First-principles data

| Formula | Space group | System | lab value | Theory | Remark | Result |
|---|---|---|---|---|---|---|
| orthorhombic BaAu2SiSe4 | I222, #23 | - | - | r²SCAN+rVV10 | - | enthalpy of formation -0.84 eV/atom |
| monoclinic Ca4LaO(BO3)3 | Cm, #8 | - | volume 13.01 Å³/atom (diffraction) | r²SCAN | - | cell volume per atom 12.9 Å3/atom |
| yavapaiite-type SrGe(PO4)2 | C2/m, #12 | - | - | r²SCAN+rVV10 | - | calculated band gap E_g 5.24 eV |
| tetragonal NdBi2AuO4 | P4/mmm, #123 | - | - | r²SCAN | - | crystallographic density D_x 9.74 g/cm3; energy relative to the most stable decomposition products 76 meV per atom |
| monoclinic PrMoO4Br | C2/m, #12 | - | - | HSE06 | 4f levels left out | calculated band gap E_g 3.06 eV |
| Fe5Co4Ge | C2/m | (100) surface | - | RPBE | - | RPBE-calculated oxygen adsorption energy ΔE_O* -0.269 eV |
| RhCu4 | I4/m | (001) surface | - | RPA, on RPBE's structures | - | E_ads^RPA(OH) -0.23 eV; O adsorption energy (RPA) 0.38 eV; RPA relative adsorption energy E_ad(O) − E_ad(OH) 0.61 eV |
| tetragonal Ag2BeSnSe4 | I-42m, #121 | - | - | r²SCAN | - | ΔE for the lowest-energy site swap of two unlike atoms 0.57 eV |
| monoclinic Ca7ZnTa32O88 | C2, #5 | - | - | r²SCAN | - | net magnetization 0.00 Bohr magnetons per atom |
| rhombohedral CuTaO3 | R-3c, #167 | elements: metals | - | r²SCAN | - | ΔE for the lowest-energy site swap of two unlike atoms 1.45 eV |
| cubic La2O3 | Ia-3 | - | - | HSE06 | - | net magnetization 0.00 Bohr magnetons per atom |
| orthorhombic KCu2Ga3(100) surface | Cmcm, #63 | - | - | r²SCAN | on the KGa side of (100), N next to K, H to Ga | r²SCAN co-adsorption energy of adjacent NH3 fragments -0.06 eV |
| orthorhombic SrMg2Pt(010) surface | Cmcm, #63 | - | - | r²SCAN | - | r2SCAN-calculated hydrogen adsorption energy ΔE_H -0.48 eV; r2SCAN-calculated adsorption energy E_ads for CO -1.107 eV; r2SCAN adsorption energy of H relative to that of CO 0.62 eV |
| ScGeSe | P-3m1 | (0001) surface, slab: large | - | the study of adsorption in HSE06 (starting from r²SCAN+rVV10's structures) | - | HSE06 adsorption energy of CO 0.00 eV |
| tetragonal Na5GdMo4O16 | I41/a, #88 | - | - | r²SCAN | the magnetic order is undecided | largest local moment 6.89 μB; volume magnetization μ_0M 0.22 T; E(lowest non-FM order) − E(FM) 0.0 meV per magnetic atom |
| trigonal Li3LaAs2 | P-3m1, #164 | - | - | r²SCAN | - | crystallographic density D_x 4.45 g/cm3; energy relative to the most stable decomposition products -19 meV per atom; cohesion energy 3.58 eV/atom |